{"compound": "α-Sr3(PO4)2", "space_group": "R-3m", "observed": "bulk modulus = 89.5 GPa (powder, room-temperature synchrotron XRD in multianvil press to 20 GPa)", "method": "PBE0", "B_0 [GPa]": 90}
{"compound": "hexagonal nickel(II) sulfide", "observed": "bulk modulus = 156 GPa (NiAs type, diamond-anvil powder XRD)", "method": "RPBE", "B_0 [GPa]": 94}
{"compound": "monoclinic copper germanium sulfide", "method": "DFT-HSE06", "B_0 [GPa]": 74}
{"compound": "delta-MoN", "space_group": "P63mc", "observed": "bulk modulus = 345 GPa (powder, synchrotron X-ray diffraction in a diamond anvil cell)", "method": "revPBE+D3", "B_0 [GPa]": 362}